DFT results

## GaAlPSb in No. 160, (11-20)-oriented surface, 8.2 Å thin film
PBE0@PBE results
ionization potential: 5.65 eV

## OsPtO4 in No. 65, (010)-oriented surface, 9.7 Å thin film
PBE results
density of states within about 0.2 eV of the Fermi energy: 0.860 states/eV per atom

## Sr2ZrTiO6 in No. 87, (100)-oriented surface, 8.4 Å thin film
PBEsol results
E_surf: 1.14 J/m^2

## Mg2SeTe in No. 31
PBEsol results
direction-averaged optical dielectric constant: 5.277
polarization-averaged long-wavelength refractive index: 2.297

## HfZrO4 in P21, (100) surface, 10.1 Å film
PBEsol results
electron affinity χ: 3.69 eV

## lithium niobite (LiNbO2) in No. 194
r2SCAN results
a-axis lattice constant: 2.903 Å
c: 10.41 Å
experimental value: a = 2.906, c = 10.447 Å (hexagonal, X-ray powder diffraction)

## In4Ga4Se6TeS in No. 38
PBEsol results
S–neighbour distance averaged over the 2 closest atoms: 2.312 Å

## Mg3SiGe2N6 in No. 157
RPBE results
remark: doubtful
harmonic mean of the directional hole effective masses: 0.521 m0

## monoclinic InGaO3, (001)-oriented surface, 11.8 Å thin film
HSE06@PBE results
calculated band gap: 2.15 eV
experimental value: bulk InGaO3 (β-Ga2O3 type, C2/m): band gap 3.3 eV (approximate)

## AgCl in P63mc, (10-10) surface, 7.3 Å film
PBEsol results
ionization potential: 6.17 eV
experimental value: AgCl (Fm-3m): ionisation energy 6 eV (photoemission threshold)

## LaOH in P4/nmm, Cl substituting for O, 1 in 8
PBE results
remark: doubtful
calculated max. energy gap near E_F: 2.393 eV

## Ga8Se5S3 in No. 156
PBE+D3(BJ) results
a-axis lattice constant: 3.716 Å
c: 31.49 Å

## Mg3ZnF8 in No. 47, neutral fluorine-site vacancy (site 2 of 4), calculated in a cell of 36 atoms
PBE results
largest atomic spin magnetic moment: 0.145 μB

## MgCuAl2 in Cmcm, (001) surface, 14.1 Å film
WC results
density of states within about 0.2 eV of the Fermi energy: 0.376 states/eV per atom

## Be6Te5S in No. 8
PBEsol results
E_form: -0.44 eV atom⁻¹

## ScInAlGaO6 in No. 146
MACE-MPA-0 (machine-learned potential) results
elastic-constant Debye temperature T_D: 582.1 K

## CdGe3S4 in No. 160
MACE-MPA-0 (machine-learned potential) results
modulus of rigidity (Hill average): 8.08 GPa
isotropic Young's modulus in the Voigt–Reuss–Hill (VRH) scheme: 21.40 GPa
elastic stiffness coefficient c11: 39.47 GPa
elastic stiffness coefficient c12: 16.30 GPa
elastic stiffness coefficient c13: 13.44 GPa
elastic stiffness coefficient c33: 23.78 GPa

## BaAl4, slab model of the (100) surface, around 9 Å in thickness
PBE results
density of states within about 0.2 eV of the Fermi energy: 0.509 states/eV per atom

## zinc metaphosphate (ZnP2O6) in No. 15, (001)-oriented surface, 7.1 Å thin film
RPBE results
ionization potential: 6.45 eV

## Pd5Ni in P-3m1
MEAM (force field) results
volume: 14.2 Å³ per atom

## Ga2AsSb, (11-20) film, about 8 Å thick ({110} on the underlying cubic axes), with P for the outermost As
PBEsol+D3(BJ) results
calculated direct gap E_g,dir: 1.006 eV

## Mn2GaB in Pmn21, (010) surface, 12.9 Å film
PBEsol results
density of states within about 0.2 eV of the Fermi energy: 0.670 states/eV per atom
electron spin polarization in an energy window around E_F: 12.51 %
largest atomic spin magnetic moment: 2.675 μB

## LiAgCl2 in No. 160, (11-20)-oriented surface, 8.0 Å thin film
HSE06 results
calculated band gap: 4.36 eV

## bismuth sulfide (Bi2S3) in No. 12
r2SCAN+D3(BJ) results
conduction-band effective mass: 0.27 m0
experimental value: Bi2S3 (Pnma): electron mass 0.76 m_e (polycrystal, 3.4e+19 carriers per cm³, 295 K)

## InGa5N6 in P3m1, C substituting for N (site 2 of 6), 5.56% C
LDA results
a-axis lattice constant: 3.209 Å
c: 15.86 Å
avg. dopant–NN distance (4 neighbors): 1.949 Å
volumetric strain based on volume per atom: 0.503 %

## TiTaW2 in P-3m1
MS2 results
remark: doubtful: it includes the strain energy of another functional's geometry
E_form: -0.03 eV atom⁻¹

## B2 LiMg
MEAM (force field) results
remark: doubtful: the cell and its end members may not have kept one structure
mixing enthalpy (reference states: Li and Mg, both in space group Im-3m): -53.42 meV per atom

## titanium arsenide (TiAs) in No. 194, neutral arsenic-site vacancy (site 2 of 2), 32-atom supercell, Ti-rich conditions
MACE-MPA-0 (machine-learned potential) results
defect formation enthalpy ΔH_f: 1.48 eV

## Co2PAs in Pmn21
SevenNet-l3i5 (machine-learned potential) results
remark: without LO-TO splitting
top zone-centre optical mode: 346 cm^-1

## vanadium (V) in No. 229
PBE results
a-axis lattice constant: 2.996 Å
experimental value: a = 3.028 Å (cI2)

## HfSnS2Te2, 2D slab
PBE results
density of states within about 0.4 eV of the Fermi energy: 0.231 states/eV per atom

## potassium tetrachloroaurate (KAuCl4) in No. 140
LDA results
remark: doubtful
harmonic mean of the directional hole effective masses: 2.573 m0